{"formula": "Ti", "sg": "P6/mmm", "case": "-1.5% biaxial strain in the (0001) plane, other dimensions held", "xc": "PET-OMat-S (machine-learned potential)", "lowest Γ-point phonon frequency excluding acoustic modes (imaginary reported as negative) [cm⁻¹]": 78.06}
{"formula": "chalcopyrite LiGaTe2", "sg": "I-42d", "case": "under 0.5 GPa", "xc": "PBEsol", "Debye temperature from elastic wave velocities [K]": 174.6}
{"formula": "ordered Mg0.5Zn0.5O", "sg": "P4/mmm", "case": "sheared by +4.5% between the [001] and [100] axes", "xc": "r²SCAN", "ΔE vs. the undeformed cell [meV per atom]": 7.388, "stress in shear [GPa]": 5.520}
{"formula": "ordered CdS0.5Se0.5", "sg": "P-4m2", "xc": "PBE", "mean atomic volume [Å³/atom]": 27.7}
{"formula": "antifluorite Rb2Te", "xc": "PET-OMAD-S (machine-learned potential)", "bulk modulus B [GPa]": 12}
{"formula": "CsCl-type LiAg", "case": "+1% equibiaxial strain in (110)", "xc": "PET-OMat-S (machine-learned potential)", "ΔE vs. the undeformed cell [meV per atom]": 0.716, "average in-plane stress (tensile positive) [GPa]": 0.702}
{"formula": "LiIn", "sg": "Pm-3m", "xc": "r²SCAN", "mean atomic volume [Å³/atom]": 19.2, "lab value": "LiIn (Fd-3m): volume 19.53 Å³/atom (diffraction)"}
{"formula": "Nb2ZrC", "sg": "P6_3/mmc", "case": "in the Nb2InC lattice", "xc": "PBE", "DOS within ~0.2 eV of E_F [states/eV per atom]": 1.042}
{"formula": "NiAs-type RhTe", "xc": "SevenNet-0 (machine-learned potential)", "bulk modulus B [GPa]": 121}
{"formula": "B1 CaS", "case": "+1.6% equibiaxial strain in (001)", "xc": "LDA", "mean atomic volume [Å³/atom]": 22.3, "lab value": "unstrained CaS (Fm-3m): volume 23.03 Å³/atom (diffraction)"}
{"formula": "hexagonal Na3P", "sg": "P6_3/mmc", "case": "+2% equibiaxial strain in (0001)", "xc": "PBEsol+D3(BJ)", "mean atomic volume [Å³/atom]": 22.3, "lab value": "unstrained Na3P (P63/mmc): volume 23.32 Å³/atom (165 K, diffraction)"}
{"formula": "NaHg2", "sg": "Fd-3m", "xc": "LDA", "lowest Γ-point phonon frequency excluding acoustic modes (imaginary reported as negative) [cm⁻¹]": 28.57}
{"formula": "IrRh3", "sg": "Pm-3m", "xc": "PBE", "mean atomic volume [Å³/atom]": 14.2}
{"formula": "L12 YIn3", "xc": "r2SCAN+rVV10", "remark": "doubtful: it includes the strain energy of another functional's geometry", "ΔH_f [eV per atom]": -0.55}
{"formula": "GaP", "xc": "WC", "theoretical E_gap [eV]": 1.45, "lab value": "band gap 2.26 eV (approximate)"}
{"formula": "Al2PSb", "sg": "P-4m2", "case": "at 1 GPa", "xc": "PBE+D3", "remark": "doubtful", "CBM effective mass [m_0]": 0.21}